Comparing methods with experiment: formation energy

### Gd2W2O9 (P21/c)
| source | value | notes |
|---|---|---|
| r²SCAN+U | -2.941 eV/atom | calculated |
| DFT-r2SCAN | -2.979 eV/atom | calculated |
| expt. | -3795 kJ/mol, or -3.026 eV/atom | formation enthalpy, 298 K |

### triclinic Mn4Al11
| source | value | notes |
|---|---|---|
| DFT-r2SCAN | -0.222 eV/atom | calculated |
| DFT-PBEsol | -0.255 eV/atom | calculated |
| DFT-PBE | -0.259 eV/atom | calculated |
| expt. | -318.1 kJ/mol, or -0.2198 eV/atom | formation enthalpy |

### K2S2 (P-62m)
| source | value | notes |
|---|---|---|
| DFT-PBEsol | -0.955 eV/atom | calculated |
| DFT (LDA) | -1.184 eV/atom | calculated |
| DFT-PBE | -0.94 eV/atom | calculated |
| expt. | -432 kJ/mol, or -1.12 eV/atom | formation enthalpy, powder, 298.15 K, National Bureau of Standards selected value from evaluated thermochemical measurements |

### NaIO2F2 (Cmcm)
| source | value | notes |
|---|---|---|
| DFT-PBE | -1.414 eV/atom | calculated |
| DFT-r2SCAN | -1.506 eV/atom | calculated |
| DFT-PBEsol | -1.526 eV/atom | calculated |
| expt. | -848.7 kJ/mol, or -1.466 eV/atom | formation enthalpy, 298 K, solution calorimetry |

### K2SnBr6 (P21/c)
| source | value | notes |
|---|---|---|
| DFT-r2SCAN | -1.366 eV/atom | calculated |
| DFT-PBE | -1.286 eV/atom | calculated |
| r²SCAN+rVV10 | -1.363 eV/atom | calculated |
| expt. | -1214 kJ/mol, or -1.398 eV per atom | formation enthalpy, at 298 K, by solution calorimetry |

### Ta2N (P-31m)
| source | value | notes |
|---|---|---|
| DFT-HSE06 | -1.04 eV/atom | calculated |
| DFT-PBE | -0.917 eV/atom | calculated |
| DFT (LDA) | -1.204 eV/atom | calculated |
| expt. | -270.7 kJ/mol, or -0.9352 eV/atom | formation enthalpy, 298.15 K, combustion bomb calorimetry |

### Ir2S3 (Pbcn)
| source | value | notes |
|---|---|---|
| DFT-PBEsol | -0.481 eV/atom | calculated |
| PBE0 | -0.603 eV/atom | calculated |
| DFT-r2SCAN | -0.505 eV/atom | calculated |
| expt. | -240 kJ/mol, or -0.49 eV/atom | formation enthalpy, 298 K, thermochemical tables |
| expt. | -234 kJ/mol, or -0.485 eV/atom | formation enthalpy |

### CuSO4·3H2O (Cc)
| source | value | notes |
|---|---|---|
| DFT-r2SCAN | -1.135 eV/atom | calculated |
| r²SCAN+rVV10 | -1.17 eV/atom | calculated |
| r²SCAN+U+rVV10 | -1.203 eV/atom | calculated |
| expt. | -1681.1 kJ/mol for CuSO4(H2O)3, or -1.1616 eV/atom | formation enthalpy, monoclinic, 298 K |
| expt. | -1684.3 kJ/mol for CuSO4(H2O)3, or -1.1638 eV/atom | formation enthalpy, bonattite, 298.15 K |

### Zr5Pb3 (P63/mcm)
| source | value | notes |
|---|---|---|
| PBE0 | -0.411 eV/atom | calculated |
| DFT-PBE | -0.255 eV/atom | calculated |
| DFT (LDA) | -0.35 eV/atom | calculated |
| expt. | -404.8 kJ/mol, or -0.5244 eV/atom | formation enthalpy, high-temperature direct synthesis calorimetry |
| expt. | -404 kJ/mol, or -0.524 eV per atom | formation enthalpy, give or take 0.032, by direct synthesis calorimetry |

### TlAgTe (Pnma)
| source | value | notes |
|---|---|---|
| DFT-PBE | -0.214 eV/atom | calculated |
| DFT-HSE06 | -0.292 eV/atom | calculated |
| DFT-r2SCAN | -0.262 eV/atom | calculated |
| expt. | -62.8 kJ/mol, or -0.217 eV/atom | formation enthalpy, 298 K, EMF |

### Sc2O2S (P63/mmc)
| source | value | notes |
|---|---|---|
| DFT-r2SCAN | -3.338 eV/atom | calculated |
| DFT-PBEsol | -3.153 eV/atom | calculated |
| DFT-HSE06 | -3.232 eV/atom | calculated |
| expt. | -1828 kJ/mol, or -3.789 eV/atom | formation enthalpy, hexagonal, 298 K |

### GdPt2 (Fd-3m)
| source | value | notes |
|---|---|---|
| DFT-r2SCAN | -1.144 eV/atom | calculated |
| DFT-PBEsol | -1.108 eV/atom | calculated |
| DFT-HSE06 | -1.164 eV/atom | calculated |
| expt. | -299.9 kJ/mol, or -1.036 eV/atom | formation enthalpy, powder, direct synthesis calorimetry |

### P4S9 (P21/c)
| source | value | notes |
|---|---|---|
| r²SCAN+rVV10 | -0.213 eV/atom | calculated |
| expt. | -292 kJ/mol, or -0.233 eV/atom | formation enthalpy, 298 K |

### rock-salt GdAs
| source | value | notes |
|---|---|---|
| DFT-HSE06 | -1.701 eV/atom | calculated |
| DFT-r2SCAN | -1.746 eV/atom | calculated |
| DFT (LDA) | -1.574 eV/atom | calculated |
| expt. | -74.4 kcal/mol, or -1.61 eV/atom | formation enthalpy, NaCl structure |

### Ti2Ni-type Hf2Rh
| source | value | notes |
|---|---|---|
| DFT-r2SCAN | -0.639 eV/atom | calculated |
| DFT-HSE06 | -0.729 eV/atom | calculated |
| DFT-PBEsol | -0.582 eV/atom | calculated |
| expt. | -201 kJ/mol, or -0.693 eV per atom | formation enthalpy, give or take 0.016 |

### full-Heusler Co2TiSn
| source | value | notes |
|---|---|---|
| DFT-PBEsol | -0.426 eV/atom | calculated |
| DFT-HSE06 | -0.426 eV/atom | calculated |
| DFT-PBE | -0.366 eV/atom | calculated |
| expt. | -154 kJ/mol, or -0.398 eV/atom | formation enthalpy, powder, 298 K, high-temperature direct synthesis calorimetry |